Calculated properties

* cubic Cs2NaLuI6 (space group Fm-3m): HSE06 volume per atom 46.0 Å³/atom
* CaZnCuGe2 (space group I-4m2): r²SCAN volume per atom 18.0 Å³/atom
* orthorhombic AgCu2Bi (space group Pmmn): PET-OMat-S (machine-learned potential) volume per atom 18.2 Å³/atom
* monoclinic Sn5GeSi3C (space group Cm), under 1.5 GPa pressure: r²SCAN volume per atom 24.4 Å³/atom
* La2AuZnSi2 (space group P-6m2): SevenNet-0 (machine-learned potential) volume per atom 23.1 Å³/atom
* monoclinic CVMo (space group P2/m): OFR2 volume per atom 11.6 Å³/atom
* orthorhombic La2S3 (space group Fddd): PET-OMat-S (machine-learned potential) volume per atom 31.9 Å³/atom [experimental value: La2S3 (Pnma): volume 25.78 Å³/atom (diffraction)]
* Cd2HgZnS4 (space group P3m1): LDA volume per atom 22.8 Å³/atom
* orthorhombic KLiTe (space group Pnma): optPBE-vdW volume per atom 29.4 Å³/atom [experimental value: KLiTe (P4/nmm): volume 30.12 Å³/atom (diffraction)]
* AlB2-type BaGa2: MACE-MPA-0 (machine-learned potential) volume per atom 29.2 Å³/atom
* orthorhombic Ga3PAsSb (space group Imm2): MS0 volume per atom 23.9 Å³/atom
* rhombohedral Li3CaRu2Ga6 (space group R3m): r²SCAN volume per atom 16.8 Å³/atom
* monoclinic Li2CuVS3Se (space group Cm): r2SCAN+SOC volume per atom 24.2 Å³/atom
* RuO2 (space group P42/mnm), +3% biaxial strain in the (110) plane: GFN1-xTB (tight binding) volume per atom 11.0 Å³/atom [experimental value: unstrained RuO2 (P42/mnm): volume 10.46 Å³/atom (diffraction)]
* Pd3Si2 (space group R-3m), -2.4% biaxial strain in the (0001) plane: PBEsol volume per atom 13.6 Å³/atom
* triclinic AsPO2F6 (space group P-1), under 2 GPa pressure: HSE06+D3(BJ) volume per atom 12.0 Å³/atom
* trigonal LaAl2C2 (space group P-3m1): PBEsol volume per atom 13.8 Å³/atom
* LaNi2P2 (space group I4/mmm): HSE06 volume per atom 15.1 Å³/atom [experimental value: volume 15.47 Å³/atom (diffraction)]
* tetragonal RuAl7 (space group P4/mmm): PET-OMAD-S (machine-learned potential) volume per atom 15.1 Å³/atom
* trigonal Na2TiF6 (space group P-31m): rMS-RPBEl volume per atom 14.2 Å³/atom [experimental value: Na2TiF6 (P-3m1): volume 13.93 Å³/atom (diffraction)]
* CdHg4Se4Te (space group Imm2): PBEsol volume per atom 29.8 Å³/atom
* cubic Rh4Sn3Pb5 (space group P-43m), uniaxial [110] strain of -1.2%: r²SCAN volume per atom 23.1 Å³/atom
* Sc2CuSi2 (space group P4/mbm): PET-OMAD-S (machine-learned potential) volume per atom 16.1 Å³/atom
* cubic CaMgAgY (space group F-43m): rMS-RPBEl volume per atom 27.2 Å³/atom
* Rb2MgCdF6 (space group Fm-3m), +2.25% biaxial strain in the (001) plane: r²SCAN volume per atom 15.6 Å³/atom
* rhombohedral CdCN2 (space group R-3m), under biaxial strain of -0.8% in the (11-20) plane: r²SCAN volume per atom 13.2 Å³/atom [experimental value: unstrained CdCN2 (R-3m): volume 13.10 Å³/atom (diffraction)]
* monoclinic LaGaSe2 (space group P21): AM05 volume per atom 24.1 Å³/atom
* rhombohedral LaAlO3 (space group R-3c): r2SCAN+D3(BJ)-ATM volume per atom 10.8 Å³/atom [experimental value: volume 10.85 Å³/atom (diffraction)]
* cubic NbRu2Al (space group Fm-3m), uniaxial [111] strain of +1.5%: r²SCAN volume per atom 14.7 Å³/atom [experimental value: unstrained NbRu2Al (Fm-3m): volume 14.43 Å³/atom (diffraction)]
* trigonal TaZrC (space group P31m): optB86b-vdW volume per atom 15.2 Å³/atom
* trigonal In3Ga2AlP6 (space group P3m1): PET-MAD-S 1.6 (machine-learned potential) volume per atom 23.0 Å³/atom
* triclinic CdGaAlSe3Te (space group P1): vdW-DF3-opt2 volume per atom 27.4 Å³/atom